Calculated properties

Heusler YPd$_2$Sb by PBEsol → cell volume per atom 19 A^3/atom
Li2Nb2Rh3 (I4/mmm) by r²SCAN+rVV10 → cell volume per atom 15 A^3/atom
NbGaB (Cmcm) by r²SCAN → cell volume per atom 13 A^3/atom
Cs3Cu3Nb2Te8 (C2/c) by r²SCAN+rVV10 → cell volume per atom 34 A^3/atom
2H delafossite silver aluminum oxide by r²SCAN+rVV10 → cell volume per atom 11 A^3/atom [lab value: volume = 11.09 Å³/atom (diffraction)]
molybdenum(VI) oxide-II (P2$_1$/m) by r²SCAN+rVV10 → cell volume per atom 12 A^3/atom [lab value: MoO3 (Pnma): volume = 12.69 Å³/atom (diffraction)]
Ba$_2$SrPt (P3m1) by r²SCAN+rVV10 → cell volume per atom 47 A^3/atom
tetragonal cesium azide (I4/mcm) by r²SCAN+rVV10 → cell volume per atom 21 A^3/atom
PrNiGe (P4/nmm) by r²SCAN → cell volume per atom 20 A^3/atom
Ac$_3$SbSe$_3$ (Pnma) by r²SCAN+rVV10 → cell volume per atom 35 A^3/atom
NaBaSc(BO$_3$)$_2$ (R-3) by r²SCAN → cell volume per atom 12 A^3/atom
palladium disulfide (Pnnm) by r²SCAN → cell volume per atom 18 A^3/atom [lab value: PdS2 (Pbca): volume = 18.99 Å³/atom (diffraction)]
magnesium selenite (R-3) by HSE06+D3 → cell volume per atom 13 A^3/atom
La$_3$PbC (Pm-3m) by r²SCAN+rVV10 → cell volume per atom 28 A^3/atom
La$_3$Sn (Pm-3m) by PBE → cell volume per atom 32 A^3/atom [lab value: volume = 33.65 Å³/atom (diffraction)]
cuprous telluride (Fm-3m) by HSE06+D3 → cell volume per atom 18 A^3/atom